Compound & Symmetry & Theory & Result & measured \\
\hline
rubidium dititanate (Rb2Ti2O5) & #12 & r2SCAN+rVV10 & theoretical Eg^dir 3.89 eV & - \\
sodium yttrium molybdate (NaYMo2O8) & #89 & r2SCAN & theoretical Eg^dir 2.95 eV & - \\
Fe2OF3 & C2/m & r2SCAN+U & theoretical Eg^dir 2.43 eV & - \\
CsMoP2O7 & #14 & r2SCAN+U & theoretical Eg^dir 4.37 eV & - \\
AuInTe2 & #121 & HSE06 & theoretical Eg^dir 1.89 eV & - \\
RbNaS3 & #36 & HSE06 & theoretical Eg^dir 2.49 eV & - \\
RbMn2Zn2As3 & #99 & HSE06 & theoretical Eg^dir 0.97 eV; ρ 4.86 g/cm3 & - \\
NaBi3O6 & #12 & HSE06 & theoretical Eg^dir 2.54 eV & - \\
CaGdAlTiO6 & #7 & r2SCAN+U & theoretical Eg^dir 3.78 eV & - \\
Co5Mn2O8 & #71 & r2SCAN+U & theoretical Eg^dir 1.57 eV & - \\
RbKCu2F6 & #83 & r2SCAN & theoretical Eg^dir 1.50 eV & - \\
CuCd2GaSe4 & #121 & r2SCANh & theoretical Eg^dir 1.23 eV; ρ 5.58 g/cm3; E_compound − E_competing phases 21 meV/atom & - \\
cesium tantalate (CsTaO3) & #160 & HSE06 & theoretical Eg^dir 5.05 eV & - \\
NaCaF3 & #194 & HSE06 & theoretical Eg^dir 7.06 eV; ρ 2.40 g/cm3; E_compound − E_competing phases 189 meV/atom & - \\
YZn3N3 & R3m & HSE06 & theoretical Eg^dir 1.80 eV; ρ 6.29 g/cm3; E_compound − E_competing phases 10 meV/atom & - \\
silver bismuth telluride (AgBiTe2) & #227 & HSE06 & theoretical Eg^dir 1.18 eV & AgBiTe2 (rocksalt (B1), Fm-3m): band gap = 0.3 eV \\
phosphorus oxynitride (PON) & #24 & HSE06 & theoretical Eg^dir 7.24 eV & - \\
Na2CuAlP2 & #72 & r2SCAN & theoretical Eg^dir 1.79 eV & - \\
BaWSiN4 & I-4 & HSE06 & theoretical Eg^dir 3.63 eV; ρ 5.36 g/cm3 & - \\
BaBe2(BO3)2 & C2/m & r2SCAN & theoretical Eg^dir 6.06 eV & - \\
K2HgTe2 & #139 & HSE06 & theoretical Eg^dir 2.42 eV & - \\
CsHg2I5 & P321 & HSE06 & theoretical Eg^dir 2.26 eV & - \\
Ca2UO4 & #55 & r2SCAN+U & theoretical Eg^dir 1.63 eV & - \\
OsSbS & #14 & HSE06 & theoretical Eg^dir 2.04 eV & band gap = 1.2 eV (powder, 300 K, handbook value) \\